Calculated properties

## tetragonal Al3RhRu4Ti2 (P4mm)
PET-OMat-S (machine-learned potential) results
average volume per atom: 14.0 A^3/atom

## InGaAs2 (R-3m)
PET-OMat-S (machine-learned potential) results
average volume per atom: 27.3 A^3/atom

## trigonal Al3GaIn2S3Se3 (P31m)
HSE06+D3 results
average volume per atom: 25.2 A^3/atom

## BaAuInGe2 (I4mm)
HSEsol+SOC results
average volume per atom: 23.7 A^3/atom

## tetragonal O4PbZr (I-4m2)
MS1 results
average volume per atom: 15.5 A^3/atom

## tetragonal CGe13 (I-4m2)
DFT-PBEsol results
average volume per atom: 21.1 A^3/atom

## RhInO4 (P21/c)
SevenNet-l3i5 (machine-learned potential) results
average volume per atom: 11.9 A^3/atom

## orthorhombic CsCuSe (Cmcm), +1.2% strain applied along the [100] axis
DFT-HSE06 results
average volume per atom: 38.1 A^3/atom

## hexagonal CeCuGe (P6_3/mmc)
DFT-HSE06 results
average volume per atom: 21.5 A^3/atom
experimental value: volume 20.97 Å³/atom (diffraction)

## HfSnPt2Se8 (P2/m)
HSE06+D3(BJ) results
average volume per atom: 22.1 A^3/atom

## La2ZnSi (Fm-3m)
DFT-PBEsol results
average volume per atom: 24.5 A^3/atom

## orthorhombic Ge4HfTi (Amm2), under biaxial strain of +2.4% in the (001) plane
HISS+SOC results
average volume per atom: 17.1 A^3/atom

## BaAl2PtAu (I4mm)
DFT-r2SCAN results
average volume per atom: 22.5 A^3/atom

## Fe2Pd3Au (P4/mmm)
EAM (force field) results
average volume per atom: 14.1 A^3/atom

## Ga3Al2BAs6 (P3m1), +0.8% biaxial strain in the (0001) plane
MS2 results
average volume per atom: 21.7 A^3/atom

## tetragonal FeNbNiSi2 (I-4m2)
DFT-r2SCAN results
average volume per atom: 12.7 A^3/atom